Computed values

DFT (LDA) run on B2 ScAg in Pm-3m finished: heat of formation = -0.4 eV/atom [observed: formation enthalpy = -52.5 kJ/mol, or -0.272 eV/atom]
DFT-PBEsol run on trigonal AlCuAg in P3m1, [11̄00], [112̄0] shear strain component = +6.75% finished: nearest-neighbor distance averaged over all atoms = 2.576 Å, d_min(Cu–first shell) = 2.513 Å, maximum first-shell Cu–neighbour separation r_max = 2.890 Å
r²SCAN+D4 run on WZ aluminum arsenide, -2.4% strain applied along the [112̄0] axis finished: volume per atom = 22 A^3/atom [observed: unstrained AlAs (F-43m): volume = 22.67 Å³/atom (diffraction)]
DFT-HSE06 run on cubic manganese telluride (MnTe) in Fm3̄m finished: largest single-site spin moment (m_max) = 4.427 μ_B [observed: MnTe (NiAs type, P63/mmc): ordered moment = 5 μB (for Mn)]
DFT-PBEsol run on copper aluminum ditelluride (CuAlTe₂), ultrathin sheet, in-plane uniaxial ε = +1.5%, ⊥ shortest lattice translation finished: calculated E_g^dir = 0.952 eV
DFT-PBE run on trigonal MoWN₂ in P3̄m1, biaxial ε_∥ = -1%, (0001) plane finished: volume per atom = 10 A^3/atom
DFT-r2SCAN run on rocksalt rubidium hydride finished: volume per atom = 27 A^3/atom [observed: volume = 27.35 Å³/atom (298 K, diffraction)]
DFT-PBEsol run on β-MnNi, constrained to the NiTi lattice finished: calculated band gap = 0.0 eV [observed: unstrained MnNi (L1_0, P4/mmm): band gap = 0 eV (a metal, no gap)]
DFT-r2SCAN run on hexagonal RuLuB in P6̄2m, biaxial ε_∥ = +2%, (0001) plane (remark: doubtful) finished: average DOS within approximately ±0.2 eV of the Fermi level = 0.753 states/eV per atom
GW (G₀W₀@LDA) run on bromargyrite (silver bromide), +1% (111) biaxial strain, out-of-plane dimension fixed finished: calculated E_g^dir = 3.820 eV [observed: unstrained AgBr (phase not stated): smallest direct gap = 4.44 eV (4.2 K, exciton peak plus binding energy, optical absorption)]
PBE+D3(BJ) run on trigonal Ga₄SeS₃ in P3m1, +2.4% strain applied along the [11̄00] axis finished: length of lattice vector a = 3.710 Å, c-axis lattice parameter = 15.49 Å, mass density = 4.143 g/cm3, nearest-neighbor distance averaged over all atoms = 2.391 Å, d_min(Se–first shell) = 2.452 Å, maximum first-shell Se–neighbour separation r_max = 2.463 Å
vdW-DF-C09 run on PdAuSn8 in C222 (remark: doubtful) finished: average DOS within approximately ±0.2 eV of the Fermi level = 0.414 states/eV per atom
DFT-PBE run on trigonal Ga₃P₂As in P3m1, constrained to the In₃P₂As lattice (remark: doubtful) finished: elastic tensor component C44 = 28.47 GPa, Poisson's ratio (Voigt–Reuss–Hill average) = -0.022, longitudinal wave speed c_L in a polycrystal = 4.045 km s⁻¹, speed of sound (shear waves, polycrystal) = 2.891 km s⁻¹, Debye temperature (elastic) = 308.8 K
DFT (LDA) run on hexagonal GaAl₃N₄ in P6₃mc finished: calculated band gap = 3.4 eV [observed: GaAl3N4 (alloy, P63mc): band gap = 5.2 eV (film, doped, 295 K, photoluminescence)]
rev-vdW-DF2 run on rhombohedral bismuth(III) sulfide (Bi₂S₃) in R3̄m, biaxial ε_∥ = +1.5%, (0001) plane finished: calculated E_g^dir = 0.466 eV [observed: Bi2S3 (Pnma): smallest direct gap = 1.7 eV (electrodeposited film)]
DFT-PBE run on monoclinic Au₃Pd in C2/m, biaxial ε_∥ = +0.8%, (100) plane finished: volume per atom = 17 A^3/atom